Simulation summary

Task: estimate the vdW-DF-cx result for monoclinic Hf3TiS8 (C2/m).
Answer: theoretical minimum direct energy gap 0.151 eV

Task: estimate the HSE06 result for tetragonal YZrSn (P4/nmm).
Answer: theoretical energy band gap 0.0 eV

Q: What does TASK give for orthorhombic LaCoSi3 (Fmm2)?
A: The density of states within about 0.4 eV of the Fermi energy is 0.315 states/eV per atom.

Q: What does PET-OMat-S (machine-learned potential) give for 3R-CuAlO2 (+2% uniaxial strain along [0001], other dimensions held)?
A: The energy difference ΔE with respect to the unstrained lattice is 6.461 meV per atom and the uniaxial stress (+ tensile, − compressive) is 9.862 GPa.

Experimentally, Bi2O2Se (I4/mmm) at ambient pressure has a volume of 18.49 Å³/atom (diffraction).
Task: estimate the PET-OMAD-S (machine-learned potential) result for tetragonal Bi2O2Se (I4/mmm) (at 10 GPa).
Answer: cell volume per atom 17 Å^3/atom

Task: estimate the LDA result for Mg2ZnO3 (Immm) (+1.2% shear strain between [010] and [100]).
Answer: energy difference ΔE with respect to the unstrained lattice 0.535 meV per atom and shear stress 1.569 GPa

Q: What does r2SCAN give for SrMg2Zn2Ga2 (R-3m)?
A: The cell volume per atom is 21 Å^3/atom.

Task: estimate the r2SCANh+SOC result for trigonal In4P2AsSb (P3m1) (-3% biaxial strain in the (0001) plane).
Answer: theoretical minimum direct energy gap 0.474 eV, energy difference ΔE with respect to the unstrained lattice 21.43 meV per atom and ⟨σ∥⟩ (tension positive) -4.171 GPa

Task: estimate the vdW-DF result for orthorhombic TaVPt6 (Cmmm) (+0.8% biaxial strain in the (001) plane).
Answer: net spin moment 0.1 μB/atom

Task: estimate the LAK result for tetragonal NbZn2Ga (P4/mmm) (-0.75% uniaxial strain along [100]).
Answer: density of states within about 0.2 eV of the Fermi energy 0.190 states/eV per atom and avg. Fermi velocity vF 8.170 10⁵ m/s

Task: estimate the HSE06 result for tetragonal Fe7Ga (I4/mmm).
Answer: theoretical energy band gap 0.0 eV

Q: What does PBEsol give for ScInN2 (P4/nmm)?
A: The CBM effective mass is 0.30 m_0.

Task: estimate the PBEsol+D3 result for tetragonal GaAlN2 (P4/nmm).
Answer: cell volume per atom 9 Å^3/atom

Q: What does AM05+SOC give for tetragonal HfTaCu (I4mm)?
A: The density of states within about 0.2 eV of the Fermi energy is 1.113 states/eV per atom and the avg. Fermi velocity vF is 3.060 10⁵ m/s.

Task: estimate the RPA@r2SCAN result for rhombohedral MgCdO2 (R-3m).
Answer: E_f -2.1 eV/atom

Q: What does PBEsol give for rhombohedral BeCd2ZnS4 (R3m) (-1.2% uniaxial strain along [11-20])?
A: The frequency of the lowest Γ-point optical mode (negative values denote imaginary frequencies) is 32.91 cm^-1, the relative permittivity εr (electronic contribution, averaged over directions) is 6.110 and the isotropically averaged refractive index n(λ → ∞) is 2.472.

Task: estimate the PBEsol result for tetragonal Rb2KNbO4 (I-42m).
Answer: mh* (harmonic average over directions) 2.924 m_0, G_VRH 9.11 GPa, E_VRH 24.95 GPa, elastic stiffness constant C11 39.43 GPa and elastic stiffness constant C12 24.71 GPa

Task: estimate the r2SCANh result for monoclinic In6Al2P5As3 (Cm).
Answer: theoretical minimum direct energy gap 1.583 eV

Task: estimate the r2SCAN result for tetragonal Rb2HfBr6 (I4/m).
Answer: theoretical energy band gap 3.6 eV

Q: What does r2SCAN+rVV10 give for Lu4O (Pm-3m)?
A: The cell volume per atom is 22 Å^3/atom.

Task: estimate the PBEsol result for rhombohedral TiIr3O8 (R-3).
Answer: frequency of the lowest Γ-point optical mode (negative values denote imaginary frequencies) 105.4 cm^-1, ρab (phonon-limited, 300 K) 38.91 μΩ-cm, c-axis resistivity due to electron-phonon scattering at 300 K 83.67 μΩ-cm, EPC constant λ 0.367 and mean free path of electrons at 300 K 4.191 nm

Task: estimate the PBEsol result for rock-salt ScAs (Fm-3m).
Answer: νH 0.247, longitudinal wave speed cL in a polycrystal 5.784 km s⁻¹, transverse wave speed cT in a polycrystalline solid 3.353 km s⁻¹ and elastic-constant Debye temperature TD 409.0 K

Task: estimate the revM06 result for cubic LiAlC (F-43m).
Answer: theoretical energy band gap 3.0 eV

Task: estimate the HSE06 result for orthorhombic MgV2O6 (Amm2).
Answer: theoretical energy band gap 3.7 eV

Task: estimate the PBEsol result for KZrNO5 (C2/c) (remark: without LO-TO splitting).
Answer: highest-frequency Γ mode without LO–TO splitting 913 cm^-1

In experiments on Al2CO (hexagonal, P63mc), the refractive index is 2.16 (at 589 nm, along c).
Q: What does PBEsol give for Al2CO (I-42d)?
A: The isotropically averaged refractive index n(λ → ∞) is 2.391 and the Δn (ne − no) is -0.041.

Task: estimate the r2SCAN result for orthorhombic Rb2TeS2 (Cmc21) (+3% biaxial strain in the (001) plane).
Answer: energy difference ΔE with respect to the unstrained lattice 6.946 meV per atom and ⟨σ∥⟩ (tension positive) 1.056 GPa

Task: estimate the r2SCAN result for monoclinic Na2AcLuSe4 (P2/m) (remark: without LO-TO splitting).
Answer: highest-frequency Γ mode without LO–TO splitting 180 cm^-1

Task: estimate the r2SCAN result for Au3InSnBi (R3).
Answer: frequency of the lowest Γ-point optical mode (negative values denote imaginary frequencies) 35.31 cm^-1

Task: estimate the PBEsol result for tetragonal YTi5Al4 (P4/mmm) (remark: without LO-TO splitting).
Answer: highest-frequency Γ mode without LO–TO splitting 313 cm^-1

Q: What does PET-MAD-S 1.6 (machine-learned potential) give for hexagonal Mo2P3 (P-6m2) (+0.75% biaxial strain in the (0001) plane) (remark: without LO-TO splitting)?
A: The highest-frequency Γ mode without LO–TO splitting is 547 cm^-1.

Q: What does r2SCAN0 give for trigonal ZnSc2GeO6 (P-3m1)?
A: The theoretical minimum direct energy gap is 1.037 eV.